compound & symmetry & case & functional & remark & result & experiment \\
\hline
BaSnTi₂O₆ (barium tin titanium oxide) & Pmm2 & - & DFT-PBEsol & - & mean atomic volume 13 A^3/atom & - \\
Sn₅SiGe₆ & P3m1 & - & DFT-PBEsol & - & lattice parameter a 4.224 Å; unit-cell parameter c 21.17 Å; density ρ 5.368 g/cm^3; average nearest-neighbor distance 2.551 Å; shortest center-to-vertex distance in the Si coordination polyhedron 2.531 Å; longest Si bond length in the first coordination shell 2.588 Å & - \\
MgCoO₂ (magnesium cobalt oxide) & P3m1 & - & PET-OMat-S (machine-learned potential) & not the ground state & bulk elastic modulus 120 GPa & - \\
RuNi2Al & Fm-3m & - & DFT (LDA) & - & theoretical band gap Eg 0.0 eV & - \\
TiNiSi2 & P4/mmm & - & DFT-PBEsol & - & bulk elastic modulus 171 GPa & - \\
VReSTe₃ & P3m1 & 3 GPa & r²SCAN+D3(BJ) & - & volume strain εV -6.828 % & - \\
SnSiSe4 & Cmmm & - & MACE-MPA-0 (machine-learned potential) & - & heat of formation -0.1 eV/atom & - \\
V₂CN & P3̄m1 & FM & DFT-PBEsol & - & mean atomic volume 9 A^3/atom & - \\
NaBiTe₂ (sodium bismuth telluride) & I4₁/amd & applied [110]–[001] shear of +6.75% & DFT-PBEsol & doubtful: the cells may differ in a second way, such as a distortion that only some of them made, so their differences needn't come from the stated change & ΔE vs. the undeformed cell 3.605 meV atom⁻¹; σ_shear 0.624 GPa & - \\
intermetallic FePtNi₂ & Pmmm & under biaxial strain of -1.2% in the (001) plane & DFT (LDA) & - & net magnetization 1.0 μB per atom & - \\
ZnV₂P₄O₁₄ & P1̄ & - & PBE0 & - & net magnetization 0.2 μB per atom & - \\
shandite Ni₃Sn₂S₂ & - & - & DFT-PBEsol & - & mean atomic volume 16 A^3/atom & volume = 16.19 Å³/atom (diffraction) \\
γ-magnesium dihydride & - & input symmetry: Pca21, No. 29 & DFT-r2SCAN & - & density ρ 1.474 g/cm^3; average nearest-neighbor distance 1.908 Å; lattice parameter a 4.476 Å; cell length b 5.403 Å; unit-cell parameter c 4.904 Å; smallest separation between any magnesium atom and another atom 1.908 Å & a = 4.521, b = 5.438, c = 4.934 Å (295 K, powder diffraction, on the paper's own axes); MgH2 (β, rutile, P42/mnm): density = 1.42 g/cm³ (from unit cell) \\
Bi2S3 & R-3m & on the lattice of Bi2Se3 & PBE0 & - & theoretical band gap Eg 1.9 eV & unstrained Bi2S3 (orthorhombic, Pnma): band gap = 1.3 eV \\
Y₃Sc₂InN₆ (yttrium scandium indium nitride) & P3m1 & - & DFT-PBEsol & - & electron effective mass m* 0.29 m_0 & - \\
YSc4InN6 & P4mm & - & PET-OMat-S (machine-learned potential) & - & elastic stiffness constant C44 125.2 GPa & - \\